Computed values

At the revPBE level, a (1 1 0)-oriented surface of B1 barium sulfide (13.7 Å thick film) (remark: doubtful: it includes the strain energy of another functional's geometry) shows a surface energy of 0.57 J/m². According to PW91, a (1 0 0)-oriented surface of In3As2Sb in I-4m2 (6.6 Å thick film) (remark: doubtful: it includes the strain energy of another functional's geometry) has a surface energy of 0.44 J/m². At the DFT (PBEsol) level, neutral v_Sb in Na2Mn2AsSb in P4mm (24-atom supercell) shows a mean outward shift of the defect site's first shell of neighbours of -0.235 Å and a largest shift of a host atom of 0.259 Å. At the DFT (PBEsol) level, a (1 0 0)-oriented surface of titanium tin oxide TiSnO4 in I-4m2 (5.8 Å thick film) shows a mean distance to the nearest neighbour of 1.917 Å, a distance between the film's outermost nuclei of 5.097 Å and a shortest distance between two atoms of 1.769 Å. At the RPBE level, the (001) surface of LaNiBN in P4/nmm (22.4 Å film) shows a density of states within about 0.2 eV of the Fermi level of 0.523 states/eV per atom. At the hybrid DFT (HSE06) level, a (11-20) film of scandium aluminum nitride ScAlN2 (film thickness ~8 Å, {110}-oriented with respect to the parent cubic axes) shows a theoretical smallest direct gap of 2.013 eV. At the PBE+D3(BJ) level, Sb_Te in trigonal tellurium (1 in every 27 substituted) shows a substitution energy of -0.04 eV. At the DFT (PBE) level, the vanadium tantalum carbide VTaC2 in P4/mmm shows a lowest optical phonon at the zone centre (negative if imaginary) of 197.7 cm⁻¹. At the revPBE level, a (1 0 0)-oriented surface of yttrium scandium nitride YSc4N5 in C2/m (9.4 Å thick film) shows an electron affinity of 2.61 eV. At the MS2 level, Pd3Zn in P63/mmc shows a theoretical band gap of 0.00 eV. According to DFT (PBEsol), Na3PN2O6 in Imm2 (remark: doubtful) has a mean electron mass of 2.21 electron masses. According to DFT (LDA), Cl_Se (next to 3 Sc) in ScNbS2Se2 in P3m1 (x_Cl = 12.5%) has a density of states within about 0.4 eV of the Fermi level of 0.629 states/eV per atom. According to B3LYP, a neutral O vacancy in Sc2O2S in P63/mmc (30-atom cell) (remark: doubtful) has a theoretical widest gap near the Fermi level of 1.826 eV. At the PET-OMat-S (machine-learned potential) level, the mercury zinc selenide HgZnSe2 in P3m1 shows a shear modulus (Hill average) of 18.73 GPa, a Young's modulus (Hill average) of 49.64 GPa, an elastic constant C11 of 70.00 GPa, an elastic constant C12 of 36.71 GPa, an elastic constant C13 of 30.72 GPa and an elastic constant C33 of 91.47 GPa. At the DFT (PBE) level, the (0001) surface of alpha-quartz SiO2 in P3221 (5.5 Å film) shows an ionization potential of 7.97 eV. Measurements on SiO2 (amorphous) find an ionisation energy of 9.4 eV. According to HSE06@PBE, a (100) film of mercury zinc fluoride HgZnF4 (~10 Å thick ({110} of the parent tetragonal lattice)) has an ionization potential of 9.24 eV. At the DFT (PBEsol) level, a (1 0 0)-oriented surface of zirconium titanium silicide ZrTiSi2 in Pmn21 (9.2 Å thick film) shows a surface energy of 2.08 J/m². At the PBE0 level, neutral Cu_i in WZ aluminum arsenide (36-atom supercell) shows a theoretical widest gap near the Fermi level of 1.162 eV, a theoretical gap between filled and empty levels of 1.047 eV, a net spin moment of the cell of 1 μB and a largest spin moment on one atom of 0.160 μB. Measurements on undoped AlAs (zinc blende, F-43m) find a band gap of 2.1 eV (photoresponse of surface barrier contact). At the hybrid DFT (HSE06) level, the (010) surface of In4AlAs5 in Cm (8.6 Å film) shows a theoretical band gap of 1.61 eV. According to DFT (r2SCAN), the zirconium cobalt germanide ZrCo6Ge6 in P-31m has a density of states within about 0.4 eV of the Fermi level of 0.577 states/eV per atom. At the optB88-vdW level, a sheet of LuScO2Br2 in P4mm (2 layers) (remark: doubtful) shows an electron affinity of 4.97 eV. According to rVV10, a sheet of GeBiSbTe4 in R3m (1-layer slab) (remark: doubtful) has an electron affinity of 4.28 eV. According to HSEsol, Se_S in lanthanum copper oxysulfide in P4/nmm (1 in every 8 substituted) has a theoretical widest gap near the Fermi level of 2.778 eV and a theoretical gap between filled and empty levels of 2.778 eV. As measured, undoped LaCuOS (P4/nmm) has a band gap of 3.1 eV. At the optB88-vdW level, a neutral S vacancy (next to 3 Nb) in HfNbS4 in P-3m1 (24-atom cell) shows a density of states within about 0.4 eV of the Fermi level of 0.312 states/eV per atom. At the DFT (PBEsol) level, the (100) surface of NbWGe2Si2 in C2/m (16.3 Å film) shows a work function of 4.26 eV. At the B3LYP level, neutral v_P (next to 1 Ga and 3 In) in indium gallium phosphide In2GaP3 in P3m1 (24-atom supercell) shows a theoretical gap between filled and empty levels of 0.000 eV. At the DFT (PBE) level, a (11-20)-oriented surface of InGa4P3As2 in R3m (6.0 Å thick film) shows a mean distance to the nearest neighbour of 2.417 Å, a distance between the film's outermost nuclei of 4.952 Å and a shortest distance between two atoms of 2.349 Å. At the HSE06@PBE level, the (11-20) surface of Pb2SeTe in R-3m (8.9 Å film) shows an electron affinity of 3.60 eV. At the DFT (PBEsol) level, a (1 1 0)-oriented surface of hafnium zirconium nitride HfZrN2 in P4/mmm (11.3 Å thick film) shows a work function of 2.37 eV. According to Tersoff (force field), zinc blende gallium arsenide has a volume of 22.6 Å³ per atom. Experimentally, GaAs (F-43m) has a volume of 22.59 Å³/atom (diffraction). According to hybrid DFT (HSE06), Na2TaNbO6 in R3 has a theoretical widest gap near the Fermi level of 4.162 eV and a theoretical gap between filled and empty levels of 4.162 eV. At the DFT (r2SCAN) level, a (111) film of silver (~12 Å thick) shows a theoretical band gap of 0.00 eV.